AsP3 (R3), P(i)^{0} defect, periodic cell with 36 atoms
functional: DFT (r2SCAN)
calculated widest gap near the Fermi level: 0.264 eV
calculated gap between filled and empty levels: 0.000 eV

Al3Ga4N7 (Cm), Va(N)^{0} defect (site 5 of 7), periodic cell with 28 atoms
functional: DFT (LDA)
calculated widest gap near the Fermi level: 2.094 eV
calculated gap between filled and empty levels: 0.000 eV

NaAgV2O4F4 (P2/c)
functional: hybrid DFT (HSE06)
calculated widest gap near the Fermi level: 3.622 eV
calculated gap between filled and empty levels: 3.622 eV

CdK2AsH (P21/m), Cd(i)^{0} defect, periodic cell with 30 atoms
functional: hybrid DFT (HSE06)
calculated widest gap near the Fermi level: 1.494 eV
calculated gap between filled and empty levels: 1.494 eV

ZnMgSiO4 (Pmc21), Zn(Mg)^{0} defect, periodic cell with 28 atoms
functional: DD-r2SCANH
calculated widest gap near the Fermi level: 6.800 eV
calculated gap between filled and empty levels: 6.800 eV

Al7InPAs7 (Cm)
functional: DFT-PBEsol
calculated widest gap near the Fermi level: 1.263 eV
calculated gap between filled and empty levels: 1.263 eV

Al11NaN12 (P1), two solute atoms near each other
functional: HISS
calculated widest gap near the Fermi level: 2.509 eV
calculated gap between filled and empty levels: 0.806 eV
net spin moment of the cell: 4 μB
largest spin moment on one atom: 0.656 μB

MgCN2 (P63/mmc), B(C) defect, 12.5% B doping
functional: DFT-PBEsol
calculated widest gap near the Fermi level: 3.358 eV
calculated gap between filled and empty levels: 0.000 eV

SnPbSSe (P21/m), Te(Se) defect, 1 out of 8
functional: DFT (r2SCAN)
remark: doubtful: the cells may differ in a second way, such as a distortion that only some of them made, so their differences needn't come from the stated change
calculated widest gap near the Fermi level: 0.883 eV
calculated gap between filled and empty levels: 0.883 eV

eulytite (Bi4Si3O12), Zr(Bi) defect, 1 out of 8
functional: hybrid DFT (HSE06)
calculated widest gap near the Fermi level: 3.714 eV
calculated gap between filled and empty levels: 1.377 eV
net spin moment of the cell: 1 μB
largest spin moment on one atom: 0.396 μB
measured: undoped Bi4Si3O12 (I-43d): optical gap 4.35 eV (single crystal, transmission cut-off wavelength)

FrIBrCl (R3m), neutral F interstitial, 32-atom cell
functional: hybrid DFT (HSE06)
calculated widest gap near the Fermi level: 1.980 eV
calculated gap between filled and empty levels: 1.980 eV
net spin moment of the cell: 1 μB
largest spin moment on one atom: 0.311 μB

cotunnite HfO2, Gd(Hf) defect, 25% Gd doping
functional: PBE0
calculated widest gap near the Fermi level: 3.567 eV
net spin moment of the cell: 6 μB
largest spin moment on one atom: 6.833 μB
measured: undoped HfO2 (phase not stated): band gap 5.8 eV